Calculated properties

Task: estimate the GGA-PBEsol result for ordered Mg0.5Zn0.5O in #12 (+1.5% biaxial strain in the (001) plane).
Answer: average electron effective mass 0.25 m₀

Q: What does r²SCAN give for Ni3Ga in Pm-3m?
A: The atomic volume is 11.1 Å^3/atom.

Task: estimate the MACE-MPA-0+D3(BJ) (machine-learned potential) result for Al3LuO6 in #146.
Answer: incompressibility 199 GPa

Q: What does PET-OMat-S (machine-learned potential) give for cristobalite-type BAsO4 in #82?
A: The single-crystal elastic constant C44 is 56.25 GPa, the νH is 0.176, the aggregate compressional wave velocity VP is 5.660 km/s, the polycrystalline transverse sound velocity is 3.550 km/s and the θD from elastic constants is 508.0 K.

Task: estimate the rev-vdW-DF2 result for La2GeCl2 in #166.
Answer: formation energy -1.81 eV atom⁻¹

Q: What does GGA-PBE give for WTa3C4 in #12 (+3% biaxial strain in the (001) plane, other dimensions held)?
A: The DOS within ~0.2 eV of EF is 0.385 states/eV per atom, the energy relative to the unstrained structure is 45.37 meV per atom and the mean in-plane normal stress in the tension-positive convention is 21.12 GPa.

Task: estimate the GGA-PBE result for WZ InAs (+2% uniaxial strain along [1-100]).
Answer: atomic volume 29.9 Å^3/atom
When unstrained InAs (F-43m) is measured, the volume is 27.79 Å³/atom (diffraction).

Task: estimate the AM05 result for ordered CuIn0.5Al0.5O2 in #12 (+1% biaxial strain in the (001) plane) (remark: doubtful).
Answer: orientationally averaged effective hole mass (harmonic average) 2.961 m₀

Task: estimate the PET-MAD-S 1.6 (machine-learned potential) result for ZnSiN2 in #14.
Answer: incompressibility 182 GPa

Q: What does r²SCAN give for ε-HfH2 in I4/mmm?
A: The DOS within ~0.2 eV of EF is 0.165 states/eV per atom and the average Fermi velocity is 5.219 10⁵ m/s.

Q: What does PET-OMat-S+D3(BJ) (machine-learned potential) give for LiNa2S3 in #38?
A: The formation energy is -0.96 eV atom⁻¹.

Task: estimate the PET-OMat-S (machine-learned potential) result for LaSbTe in #129 (+1.6% biaxial strain in the (110) plane, other dimensions held).
Answer: energy relative to the unstrained structure 5.845 meV per atom and mean in-plane normal stress in the tension-positive convention 1.796 GPa

Q: What does r²SCAN give for ordered ZnSn0.5Ge0.5O3 in #146?
A: The orientationally averaged effective hole mass (harmonic average) is 2.481 m₀.

Task: estimate the LDA (VWN) result for InCdCuO3 in #156.
Answer: DOS within ~0.2 eV of EF 0.364 states/eV per atom

Task: estimate the GGA-PBE result for In3Ag3Sb2 in #25 (at 4 GPa).
Answer: lattice parameter a 4.403 Å, unit cell dimension b 6.041 Å, unit-cell parameter c 6.818 Å, theoretical density 8.347 g/cm3 and ⟨dNN⟩ 2.923 Å

Q: What does MACE-MPA-0 (machine-learned potential) give for Hf3SrBa2O9 in #123?
A: The VRH shear modulus G is 97.21 GPa, the E_VRH is 242.7 GPa, the νH is 0.248, the aggregate compressional wave velocity VP is 6.073 km/s, the polycrystalline transverse sound velocity is 3.513 km/s and the θD from elastic constants is 474.6 K.

Q: What does HSE06@PBE give for Al3YO6 in #146 (+2.4% uniaxial strain along [0001])?
A: The calculated direct band gap is 7.071 eV.

Q: What does RPBE give for PdCoFe2 in #99 (on the lattice of Fe2CoNi)?
A: The calculated band gap is 0.00 eV.

Task: estimate the GGA-PBEsol result for ordered Cs0.5Li0.5I in #164.
Answer: atomic volume 39.2 Å^3/atom

Task: estimate the WC result for ordered Ta0.5Nb0.5P in #44 (+3% uniaxial strain along [010]).
Answer: atomic volume 15.8 Å^3/atom

Task: estimate the GGA-PBE result for ordered RbCl0.8I0.2 in #123 (at 1.5 GPa).
Answer: atomic volume 35.6 Å^3/atom

Q: What does GFN1-xTB (tight binding) give for B2NP in #35 (remark: without LO-TO splitting)?
A: The maximum zone-center phonon frequency (no LO-TO splitting) is 1183 cm^-1.

Task: estimate the GGA-PBEsol result for Sr in #225.
Answer: atomic volume 51.8 Å^3/atom
Measurements on it find a volume of 56.32 Å³/atom (diffraction).

Q: What does GGA-PBE give for Li2H2SbCl in #6?
A: The atomic volume is 19.1 Å^3/atom.

Q: What does optB88-vdW give for cubic perovskite RuCaO3?
A: The magnetic moment is 0.34 Bohr magnetons per atom.

Q: What does GGA-PBEsol give for Mg2GeSiO6 in Cc (+4.5% shear strain between [100] and [010]) (remark: doubtful)?
A: The orientationally averaged effective hole mass (harmonic average) is 3.760 m₀.

Q: What does GGA-PBE give for In3Lu in #221 (remark: doubtful)?
A: The average Fermi velocity is 7.616 10⁵ m/s.

Q: What does MACE-MPA-0 (machine-learned potential) give for HgPd3 in #221?
A: The VRH shear modulus G is 35.26 GPa, the E_VRH is 96.48 GPa, the single-crystal elastic constant C11 is 147.4 GPa, the single-crystal elastic constant C12 is 109.4 GPa, the single-crystal elastic constant C44 is 53.26 GPa and the νH is 0.368.

Task: estimate the PET-OMat-S (machine-learned potential) result for GePbCSn in #156.
Answer: atomic volume 24.0 Å^3/atom

Q: What does PET-OMAD-S (machine-learned potential) give for ordered In0.5Ga0.5As in #5 (P-4m2 order)?
A: The relative energy E_rel (reference: C2 ordering) is 7.032 meV per atom.

Q: What does GGA-PBEsol give for Ni2PtFe in #166 (+1% uniaxial strain along [0001])?
A: The magnetic moment is 1.05 Bohr magnetons per atom.

Task: estimate the GGA-PBEsol result for ordered Zr0.25Hf0.75O2 in #8.
Answer: atomic volume 14.2 Å^3/atom